Calculated properties

Q: What does PBEsol give for orthorhombic Mo2NbRh2W (Imm2) (remark: without LO-TO splitting)?
A: The highest-frequency Γ mode without LO–TO splitting is 335 cm-1.

Q: What does GFN1-xTB (tight binding) give for B1 InN (remark: without LO-TO splitting)?
A: The highest-frequency Γ mode without LO–TO splitting is 256 cm-1.
As measured, InN (F-43m) has a highest zone-centre phonon of 457 cm⁻¹ (film, Raman scattering).